| formula | space group | system | experiment | method | remark | volume [Å³/atom] |
|---|---|---|---|---|---|---|
| Cs2SnI6 | Fm-3m | - | volume = 43.67 Å³/atom (293 K, diffraction) | DFT-PBE | - | 48.6 |
| Cd4SeTe3 | R3m | at 6 GPa | - | DFT-PBE | - | 30.7 |
| KAuTe5 | No. 72 | - | - | MACE-MPA-0+D3(BJ) (machine-learned potential) | doubtful: it relaxed to a cell whose proportions differ from the given one's by over 8% | 31.9 |
| PtCuAl4 | P4/mmm | at 2 GPa | - | DFT-PBE | - | 16.9 |
| Ni3Fe | No. 12 | +0.5% biaxial strain in the (001) plane | unstrained Ni3Fe (Pm-3m): volume = 11.14 Å³/atom (diffraction) | EAM (force field) | - | 11.1 |
| Cd3Hg3SSe5 | No. 156 | - | - | SevenNet-l3i5+D3(BJ) (machine-learned potential) | - | 28.6 |
| RuCo2NiSi8 | No. 8 | - | - | MACE-MPA-0 (machine-learned potential) | - | 13.6 |
| VCrB7C | Pm | - | - | WC | - | 7.3 |
| ordered Ga0.5In0.5N | No. 12 | - | - | DFT-PBEsol | - | 11.1 |
| HfCrCSi | No. 160 | at 6 GPa | - | DFT-PBE | - | 12.8 |
| fluorite-type iridium oxide | - | - | IrO2 (P42/mnm): volume = 10.68 Å³/atom (diffraction) | DFT-PBE | - | 10.2 |
| CaCrNbO5 | No. 15 | - | - | PBE+U | - | 13.8 |
| Sc2HgSe2Te2 | No. 160 | - | - | DFT (LDA) | - | 29.1 |
| MnTaO2S2 | No. 6 | at 8 GPa | - | DFT (r2SCAN) | doubtful | 14.6 |
| ZrSiO4 | P63mc | - | ZrSiO4 (I41/amd): volume = 10.97 Å³/atom (diffraction) | rigid-ion Morse (force field) | - | 24.4 |
| LiSr2Ge3 | Pnnm | -3% uniaxial strain along [010] | - | MACE-MPA-0 (machine-learned potential) | - | 25.0 |
| simple cubic antimony | - | at 0.5 GPa | Sb (Pm-3m) at ambient pressure: volume = 31.55 Å³/atom (diffraction) | r2SCAN+rVV10 | - | 28.8 |
| GeBi3SbS7 | No. 156 | - | - | DFT (LDA) | - | 23.1 |
| ordered Mg0.25Cd0.75O | No. 8 | - | - | SevenNet-l3i5 (machine-learned potential) | - | 15.8 |
| Ba2TiMoO6 | No. 123 | -3.6% uniaxial strain along [110] | - | PET-MAD-S 1.6 (machine-learned potential) | - | 12.7 |
| strontium disilicide (SrSi2) | No. 62 | - | SrSi2 (P4132): volume = 23.26 Å³/atom (diffraction) | PET-MAD-S 1.6 (machine-learned potential) | - | 25.8 |
| PbCaTa2O6 | No. 123 | at 8 GPa | - | DFT-PBEsol | - | 12.4 |
| Zn4ZrSb2As2 | No. 123 | +3% biaxial strain in the (001) plane | - | DFT (r2SCAN) | - | 23.4 |
| BaLaTi2O6 | No. 225 | - | - | DFT (LDA) | - | 11.9 |